TiTaC<sub>2</sub> (R-3m, No. 166) | r2SCAN | net magnetization 0.00 Bohr magnetons per atom
Sn4Ge4SeS7 (P21), (102) surface | r²SCAN+rVV10 | surface energy γ 0.52 J/m^2
Cu<sub>2</sub>(BF<sub>4</sub>)F<sub>3</sub> (P-1, No. 2) | derived from displacements and Berry phases for the dielectric response (r²SCAN+U+rVV10) | lowest IR-active phonon frequency 134 cm^-1
NaAg<sub>3</sub>Bi<sub>2</sub>Ni<sub>4</sub>V<sub>6</sub>O<sub>24</sub> (C2/c, No. 15) | r²SCAN+U (remark: the magnetic order is undecided) | site magnetic moment (max.) 1.70 Bohr magnetons | spontaneous magnetization 0.00 T | ferromagnetic stabilization energy relative to the lowest competing magnetic order -1 meV per magnetic atom
La<sub>4</sub>In<sub>2</sub>O<sub>9</sub> (P2<sub>1</sub>/c, No. 14) | HSE06 | calculated electronic band gap 4.04 eV
SnBi<sub>3</sub>As<sub>6</sub> (R3m, No. 160) | r²SCAN+rVV10 | net magnetization 0.00 Bohr magnetons per atom
Ti<sub>3</sub>CdN (Pm-3m, No. 221) | r2SCAN | transport spin polarization (negative if minority spins dominate) 0.00 % | minimum plasma frequency over all directions 2.58 eV | ħω_p (largest principal component) 2.58 eV | resistivity × mean free path (ρλ) 20.1 10⁻¹⁶ Ω m² | resistivity–mean free path product along the most favorable axis 20.1 10⁻¹⁶ Ω m² | ρλ along the worst axis 20.1 10⁻¹⁶ Ω m²
As<sub>2</sub>Se<sub>3</sub> (R-3m, No. 166) | r²SCAN+D4 | volume per atom 23.2 A^3/atom [lab value: As2Se3 (P21/c): volume = 25.93 Å³/atom (diffraction)]
CeBiNTe<sub>2</sub> (P4/nmm, No. 129) | r2SCAN | formation enthalpy -0.94 eV/atom
Pt2S5 (Pmmm) | r²SCAN+rVV10 | calculated electronic band gap 0.00 eV
NdAsSe (Imm2, No. 44) | r²SCAN+rVV10 | mass per unit volume 6.84 g/cm³ | signed distance to the hull of all other phases (positive above) 13 meV/atom
SnO (P2<sub>1</sub>3, No. 198) | r²SCAN+rVV10 | formation enthalpy -1.31 eV/atom [lab value: SnO (P4/nmm): formation enthalpy = -280.7 kJ/mol (298 K)]
Sr<sub>4</sub>NiIn (P-1, No. 2), wavelength: 633, thickness: 10 | r2SCAN | colour coordinate b* 2 | C*<sub>ab</sub> 2 | flat-surface solar absorptance 45 % | luminous transmittance in daylight (10 nm film) 37 % | width of the photon-energy interval showing hyperbolic behaviour 0.00 eV | difference in reflectivity between polarization directions at a wavelength of 633 nm 5 points
Cs<sub>2</sub>InSb<sub>2</sub> (Pnma, No. 62) | HSE06 | calculated electronic band gap 1.26 eV
Zn<sub>5</sub>Ga<sub>9</sub>Ge<sub>5</sub>BN<sub>20</sub> (I-4, No. 82) | r2SCAN | bulk elastic modulus 198 GPa
ZnMoO4 (P2/c) | r²SCANh, of the electrons alone, at long wavelengths | linear birefringence 0.215 | real part of the refractive index 2.248
CdBeTe<sub>2</sub> (I-42d, No. 122) | r²SCAN+rVV10 | mass per unit volume 5.63 g/cm³ | signed distance to the hull of all other phases (positive above) 18 meV/atom | E<sub>coh</sub> per atom 3.03 eV/atom
Ac<sub>2</sub>O<sub>3</sub> (P-3m1, No. 164) | r2SCAN (remark: without LO-TO splitting) | highest-frequency Γ mode without LO–TO splitting 421 cm^-1
BaV<sub>4</sub>O<sub>11</sub> (Cmc2<sub>1</sub>, No. 36) | r²SCAN+U | volume per atom 15.0 A^3/atom
Sc2Cd2O (P-3m1), (01-11) surface | r²SCAN+rVV10 | work function Φ 3.50 eV
orthorhombic RuB<sub>2</sub> | r2SCAN | mass per unit volume 7.58 g/cm³ | signed distance to the hull of all other phases (positive above) -14 meV/atom | E<sub>coh</sub> per atom 6.54 eV/atom | D(E<sub>F</sub>) 0.18 per eV per atom [lab value: density = 7.567 g/cm³ (X-ray)]
FeInF<sub>5</sub> (C2/c, No. 15) | r²SCAN+U | volume per atom 13.9 A^3/atom
Sr<sub>2</sub>PtAu (Fm-3m, No. 225), (331) surface | r²SCAN+rVV10 (remark: perhaps lowered by a distortion) | surface energy γ 0.80 J/m^2
HfSnO3 (R3m) | r²SCAN+rVV10 | shear modulus G 58 GPa | modulus of elasticity 151 GPa